Simulation summary

Hf2ZrSnS8, atomically thin sheet, cell parameters taken from Hf2TiSnS8 by DFT-LDA -> ionization energy 6.47 eV
huntite-type LaFe3B4O12, (0001) biaxial strain, ε = -0.75% by hybrid DFT (HSE06) (remark: not the ground state) -> calculated bandgap energy 3.40 eV
MgCNi3 [Pm-3m] by DFT (PBEsol) -> a 3.774 Å, ρ_calc 6.562 g/cm³, mean distance to the closest neighbouring atom 2.043 Å [observed: a = 3.812 Å (cubic anti-perovskite)]
orthorhombic Cd3F2Br2Cl2 [Fmmm, orthorhombic], uniaxial [010] strain of +2%, laterally clamped by DFT (PBEsol) -> mean distance to the closest neighbouring atom 2.367 Å, shortest F–neighbor distance in the first coordination shell 2.116 Å, distance from F to its farthest first-shell neighbor 2.116 Å
Pb2CdS2Se [P3m1] by hybrid DFT (HSE06) -> calculated bandgap energy 1.16 eV
CaSO4 [F-43m], -1% uniaxial strain along [111] by DFT (PBE) -> a 8.520 Å, ρ_calc 1.462 g/cm³, mean distance to the closest neighbouring atom 1.603 Å, shortest O–neighbor distance in the first coordination shell 1.482 Å, distance from O to its farthest first-shell neighbor 1.483 Å, mean lateral strain ε_lat 0.403 % [observed: unstrained CaSO4 (Cmcm): density 2.96 g/cm³ (anhydrous)]
A-La2O3, at 3 GPa by DFT (PBEsol) -> ΔV/V -2.411 %
β-GaS [P63/mmc] by rev-vdW-DF2 -> volume per atom 21.8 Å3/atom [observed: volume 21.57 Å³/atom (diffraction)]
hexagonal Mo3InSe3 [P6_3/m, hexagonal], under uniaxial strain of +3% in the [11-20] direction by DFT (PBE) -> unit cell dimension c 4.511 Å, ρ_calc 6.508 g/cm³, mean distance to the closest neighbouring atom 2.740 Å, shortest Se–neighbor distance in the first coordination shell 2.623 Å, distance from Se to its farthest first-shell neighbor 2.712 Å, mean lateral strain ε_lat -0.849 % [observed: unstrained Mo3InSe3 (Tl2Mo6Se6 type, P63/m): a = 8.835, c = 4.492 Å (single crystal, X-ray diffraction)]
orthorhombic InSbPAs [Pmm2, orthorhombic] by MACE-MPA-0 (machine-learned potential) -> volume per atom 23.3 Å3/atom
hexagonal SrSnO3 [P6_3mc, hexagonal] by DFT (PBE) -> directional harmonic mean hole mass ⟨1/mh*⟩⁻¹ 2.241 m0
MnBi2Se2Te2, atomically thin sheet by DFT-LDA -> magnetic moment per atom 0.71 μB per atom